Simulation summary

A sheet of HfTeHI (R3m) (2 layers) was studied in SCAN, where its computed band gap equals 0.92 eV.
Within rVV10, Bi substituting for Te (site 1 of 2) in TiTe2 (P63mc) (1 in 16) is found to have a substitution energy of 1.22 eV.
Y5Ir4In (P4/mmm) was studied in HSE06 (remark: doubtful: it includes the strain energy of another functional's geometry), where its formation energy equals -0.87 eV per atom.
Within GAM, Mo substituting for Ta in TaNi3 (P63/mmc) (1 in 6) is found to have a density of states within about 0.4 eV of the Fermi level of 0.730 states/eV per atom.
HfNb3Rh12 (Im-3m) was studied in r2SCAN, where its formation energy equals -0.64 eV per atom.
MgGa2GeN4 (I-42m) was studied in r2SCAN, where its volume equals 11.5 Å³ per atom.
The C_i^0 defect in Y-Zr-Ga compound YZr2Ga9 (P4/mmm) (supercell of 24 atoms) was studied in r2SCAN, where its density of states within about 0.4 eV of the Fermi level equals 0.353 states/eV per atom.
A sheet of Sn2ZnO3 (Pmmn) (2 layers) was studied in SOGGA, where its electron affinity equals 2.96 eV.
In the lab, LaTiO3 (phase not stated) shows a band gap of 0.2 eV (antiferromagnetic insulating state, below 125 K). LaTiO3 (lanthanum titanium trioxide) (C2/m) was studied in MGGAC, where its computed band gap equals 0.00 eV.
When CsH2N (P4/nmm) is measured, the formation enthalpy is -118.4 kJ/mol (powder, 298.15 K, National Bureau of Standards selected thermochemical value). CsH2N (P2_1/m) was studied in PBEsol, where its formation energy equals -0.41 eV per atom.
The Y_Nb defect in B-niobium pentoxide (1/8 substitution) was studied in PBEsol, where its net spin moment of the cell equals 1.999 μB and its largest spin moment on one atom equals 0.556 μB.
A (11-20)-oriented surface of Au3In3BiSb2 (gold indium bismuth antimonide) (P3m1) (6.9 Å thick film) was studied in r2SCAN (remark: doubtful), where its density of states within about 0.2 eV of the Fermi level equals 0.228 states/eV per atom.
Within r²SCAN+SOC, the Sn_Ga defect in AgCu2GaS4 (silver copper gallium sulfide) (I-42m) (1/4 substitution) (remark: doubtful: it includes the strain energy of another functional's geometry) is found to have a substitution energy of 0.52 eV.
Within r2SCAN, the V_Ta^0 defect in Ti-Ta-Al compound TiTaAl2 (P4/mmm) (supercell of 32 atoms) is found to have a density of states within about 0.4 eV of the Fermi level of 0.582 states/eV per atom.
A (1 0 0)-oriented surface of Rh-Pd compound Rh2Pd (I4/mmm) (4.0 Å thick film) was studied in r2SCAN, where its work function equals 4.48 eV.
CaSnSe2 (P4/mmm) was studied in PET-MAD-S 1.6 (machine-learned potential), where its bulk modulus equals 52 GPa.
The Bi_Mg defect (site 2 of 2) in Mg2SiO4 (magnesium orthosilicate) (P-3m1) (1/12 substitution) was studied in PBEsol, where its substitution energy equals 7.46 eV.
MgCd5S6 (magnesium cadmium sulfide) (R3) was studied in TM, where its computed widest gap near the Fermi level equals 1.610 eV and its computed gap between filled and empty levels equals 1.610 eV.
Within PET-OMAD-S+D3(BJ) (machine-learned potential), Ba2GeBi2 (C2/m) is found to have a bulk modulus of 33 GPa.
A (0 1 0)-oriented surface of CdZn2O3 (cadmium zinc oxide) (Cc) (10.1 Å thick film) was studied in r²SCAN+D4, where its electron affinity equals 4.70 eV.
Within SOGGA, MnCo3B2 (manganese cobalt boride) (Fmm2) is found to have a density of states within about 0.4 eV of the Fermi level of 0.868 states/eV per atom, a spin polarisation near the Fermi level of -21.27 % and a largest spin moment on one atom of 2.236 μB.
Within r2SCAN, the (001) surface of rutile HfO2 (P42/mnm) (6.4 Å film) is found to have a mean distance to the nearest neighbour of 1.940 Å, a distance between the film's outermost nuclei of 4.934 Å and a shortest distance between two atoms of 1.917 Å.
Within r2SCAN, a (1 1 0)-oriented surface of Mg-Ga-Al compound Mg5Ga4Al4 (I4/m) (7.7 Å thick film) is found to have a mean distance to the nearest neighbour of 2.666 Å, a distance between the film's outermost nuclei of 6.122 Å and a shortest distance between two atoms of 2.563 Å.
The V_Ni^0 defect in NiCdF6 (nickel cadmium fluoride) (R-3) (supercell of 32 atoms) was studied in HSE06, where its computed widest gap near the Fermi level equals 3.330 eV, its computed gap between filled and empty levels equals 3.330 eV, its net spin moment of the cell equals 4 μB and its largest spin moment on one atom equals 0.673 μB.